DFT results

Within r²SCAN+SOC, Au1 Pd1 Zn1 [Cm] is found to have a mean atomic volume of 15.2 A^3/atom.

Within DFT-HSE06, Ba1 I1 Lu1 O6 [P312] (+3% (0001) biaxial strain) is found to have a mean atomic volume of 17.0 A^3/atom.

ordered Cs₂Mo₀.₅W₀.₅O₂S₂ [C2] was studied in DFT-PBEsol, where its mean atomic volume equals 28.3 A^3/atom.

L12 VPd₃ was studied in DFT-r2SCAN (remark: not the ground state), where its mean atomic volume equals 14.6 A^3/atom. In experiments on VPd3 (I4/mmm), the volume is 14.34 Å³/atom (diffraction).

CsKSe [F-43m] was studied in DFT-HSE06, where its mean atomic volume equals 44.8 A^3/atom.

Fe2 Pt1 [Fd-3m] was studied in EAM (force field), where its mean atomic volume equals 12.3 A^3/atom.

Within DFT-PBEsol, Ag2O3 [Fdd2] (-1% biaxial strain in the (100) plane) is found to have a mean atomic volume of 12.2 A^3/atom. As measured, unstrained Ag2O3 (Fdd2) has a volume of 12.36 Å³/atom (diffraction).

Within DFT-HSE06, Mg2Y [Fd-3m] is found to have a mean atomic volume of 26.2 A^3/atom. In experiments on Mg2Y (P63/mmc), the volume is 25.47 Å³/atom (diffraction).

Ge2 N4 Si1 [Imma] (-0.75% (001) biaxial strain) was studied in DFT-PBEsol, where its mean atomic volume equals 9.3 A^3/atom.

GaAlSb2 [R3m] was studied in DFT-r2SCAN, where its mean atomic volume equals 29.2 A^3/atom.

F6 Sc1 Tl1 [R-3] (uniaxially strained by +3.6% along [0001]) was studied in DFT-r2SCAN (remark: doubtful: two programs disagree under PBEsol), where its mean atomic volume equals 15.0 A^3/atom.

ordered Ga₀.₅Al₀.₅As [P3m1] was studied in SCAN, where its mean atomic volume equals 22.8 A^3/atom.

Within DFT-r2SCAN, N3 Nb1 Ta2 [Cm] is found to have a mean atomic volume of 10.8 A^3/atom.

Al1 Cs2 Sc1 Te4 [C2] was studied in LC-ωPBE, where its mean atomic volume equals 43.3 A^3/atom.

ordered Hf₀.₅Ti₀.₅GaSb [Imma] was studied in DFT-HSE06, where its mean atomic volume equals 20.3 A^3/atom.

Within DFT-HSE06, Mg2Y2CuAu3 [I4mm] is found to have a mean atomic volume of 20.2 A^3/atom.